Simulation summary

formula, space group, method, remark, result, expt.
cubic cobalt monosilicide, P213, RPBE on rescaled r2SCAN geometries, -, energy of formation -0.6 eV/atom, formation enthalpy -100.3 kJ/mol
hexagonal Rh5B4, P63/mmc, rev-vdW-DF2, not checked against measurements; has imaginary modes, energy of formation -0.4 eV/atom, -
RuAl2, Fddd, RPBE//rev-vdW-DF2, -, energy of formation -0.7 eV/atom, -
tetragonal WSi2, I4/mmm, RPA@PBEsol//rev-vdW-DF2, not checked against measurements, energy of formation -0.3 eV/atom, formation enthalpy -22 kcal/mol (C11 tetragonal)
trigonal niobium subnitride, P-31m, optB86b-vdW on r2SCAN geometries, -, energy of formation -1.1 eV/atom, "formation enthalpy -255.6 kJ/mol (298.15 K, combustion bomb calorimetry)"
orthorhombic nickel monosilicide, Pnma, rev-vdW-DF2 in VASP, -, energy of formation -0.5 eV/atom, "formation enthalpy -20.6 kcal/mol, or -0.447 eV/atom (298 K)"
L10 PdZn, P4/mmm, r2SCAN+rVV10//rev-vdW-DF2, not checked against measurements; counts from a falsely ferromagnetic state of an element, energy of formation -0.6 eV/atom, -
tetragonal V3P, P42/n, rev-vdW-DF2, not checked against measurements, energy of formation (from solid V and black phosphorus) -0.7 eV/atom, -